Computed values

Mg₂Cd₃S₄Se (space group R3m, #160), (11-20) facet, 8.2 Å thick film; HSE06 hybrid DFT; calculated smallest valence-to-conduction band gap at the same k-point: 2.970 eV
triberyllium dinitride (Be₃N₂) (space group P6₃/mmc, #194); DFT-LDA; calculated smallest valence-to-conduction band gap at the same k-point: 5.604 eV [expt.: Be3N2 (Ia-3): band gap 3.8 eV (film, ellipsometry)]
Be₃ZnO₄ (space group I-42m, #121), (100) facet, 6.0 Å thick film; HSE06 hybrid DFT; calculated smallest valence-to-conduction band gap at the same k-point: 1.735 eV
In4GaAs2Sb3 (space group I-4m2); HSE06 hybrid DFT; calculated smallest valence-to-conduction band gap at the same k-point: 0.203 eV
Hf3Zr2S4Se6 (space group Cm), sheet, 2 layers; rVV10; calculated smallest valence-to-conduction band gap at the same k-point: 0.655 eV
WTiO₄ (space group P2₁, #4), (001) facet, 10.1 Å thick film; HISS+SOC; calculated smallest valence-to-conduction band gap at the same k-point: 0.916 eV
CsAuTeSe₂ (space group C2/c, #15), (001) facet, 7.3 Å thick film; DFT (PBEsol); calculated smallest valence-to-conduction band gap at the same k-point: 1.427 eV
IrPTe (space group Pca2₁, #29), (010) facet, 6.1 Å thick film; GW (G0W0 from r2SCAN); calculated smallest valence-to-conduction band gap at the same k-point: 1.715 eV
LaAuS₂ (space group R-3m, #166); PBEsol+D3(BJ); calculated smallest valence-to-conduction band gap at the same k-point: 2.482 eV
MgBe₂Se₃ (space group Cc, #9); HSEsol; calculated smallest valence-to-conduction band gap at the same k-point: 3.729 eV
calcium pyroniobate (Ca₂Nb₂O₇) (space group C2/m, #12), (110) facet, 5.5 Å thick film; HSE06 hybrid DFT; calculated smallest valence-to-conduction band gap at the same k-point: 5.553 eV
Hg₃ZnSe₂Te₂ (space group R3m, #160), (11-20) facet, 6.6 Å thick film; HSE06 hybrid DFT; calculated smallest valence-to-conduction band gap at the same k-point: 1.618 eV
Ge3N4, (0001) film, about 8 Å thick; HSE06 hybrid DFT; calculated smallest valence-to-conduction band gap at the same k-point: 1.974 eV
BiInSb₂Te₆ (space group Pm, #6), freestanding sheet, 2-layer-thick film; HSE06+D3(BJ); calculated smallest valence-to-conduction band gap at the same k-point: 0.895 eV
Ba2CaSeO6 (space group Fm-3m), (110) surface, 5.8 Å film; HSE06 hybrid DFT; calculated smallest valence-to-conduction band gap at the same k-point: 3.081 eV
SrBeAsH (space group P3m1, #156); DFT (PBEsol); calculated smallest valence-to-conduction band gap at the same k-point: 2.352 eV
Ba₃ZnN₂O (space group P4/mmm, #123), (110) facet, 8.6 Å thick film; r2SCAN+SOC; calculated smallest valence-to-conduction band gap at the same k-point: 0.783 eV
CdZn₄S₂Se₃ (space group Imm2, #44), (100) facet, 3.9 Å thick film; HSE06 hybrid DFT; calculated smallest valence-to-conduction band gap at the same k-point: 3.326 eV
GeGaSbSe (space group P3m1, #156), freestanding sheet, 1 ML; HSE06+D3; calculated smallest valence-to-conduction band gap at the same k-point: 1.288 eV; hole effective mass mh* harmonically averaged over directions: 0.133 m₀
Mg5SSe4 (space group Immm), (010) surface, 5.4 Å film; sX-LDA; calculated smallest valence-to-conduction band gap at the same k-point: 2.854 eV
Pb₃SSeTe (space group C2/m, #12), (100) facet, 13.0 Å thick film; HISS; calculated smallest valence-to-conduction band gap at the same k-point: 1.347 eV
HfTiS₄ (space group C2/m, #12); HISS; calculated smallest valence-to-conduction band gap at the same k-point: 1.527 eV; hole effective mass mh* harmonically averaged over directions: 0.329 m₀
copper indium disulfide (CuInS₂) (space group Pnma, #62), (100) facet, 12.8 Å thick film; HSE06 hybrid DFT; calculated smallest valence-to-conduction band gap at the same k-point: 1.808 eV [expt.: bulk CuInS2 (I-42d): band gap 1.5 eV (optical absorption and thermoreflectance)]
Sr₂ScNbO₆ (space group P2₁/c, #14); optPBE-vdW; calculated smallest valence-to-conduction band gap at the same k-point: 3.184 eV
KTaN₂ (space group I-42d, #122); HSE06 hybrid DFT; calculated smallest valence-to-conduction band gap at the same k-point: 3.670 eV [expt.: KTaN2 (Pbca): band gap 2.5 eV (powder, diffuse reflectance)]
KSrBr3 (space group Cmcm), (100) surface, 8.8 Å film; HSE06 hybrid DFT; calculated smallest valence-to-conduction band gap at the same k-point: 4.663 eV
HgS (space group Pmmn), (100) surface, 8.4 Å film; HSE06 hybrid DFT; calculated smallest valence-to-conduction band gap at the same k-point: 1.651 eV [expt.: bulk HgS (red HgS, P3121): band gap 2.1 eV]
CuSnSbSe₃ (space group P2₁/m, #11), (110) facet, 10.7 Å thick film; HSE06 hybrid DFT; calculated smallest valence-to-conduction band gap at the same k-point: 1.337 eV
CoI3 (space group R-3), sheet, 1 layer; HSE12s+SOC; calculated smallest valence-to-conduction band gap at the same k-point: 1.623 eV
silver antimony disulfide (AgSbS₂) (space group Pnma, #62), (100) facet, 12.3 Å thick film; HSE06 hybrid DFT; calculated smallest valence-to-conduction band gap at the same k-point: 1.332 eV [expt.: bulk AgSbS2 (miargyrite, monoclinic, Cc): band gap 1.72 eV (powder, diffuse reflectance spectroscopy)]
Cs₂SnHg₂Te₄ (space group C2/m, #12), (010) facet, 9.4 Å thick film; HISS+SOC; calculated smallest valence-to-conduction band gap at the same k-point: 1.406 eV
Ga₂SeS (space group P2/m, #10), freestanding sheet, 1 ML; HISS; calculated smallest valence-to-conduction band gap at the same k-point: 3.526 eV; hole effective mass mh* harmonically averaged over directions: 3.285 m₀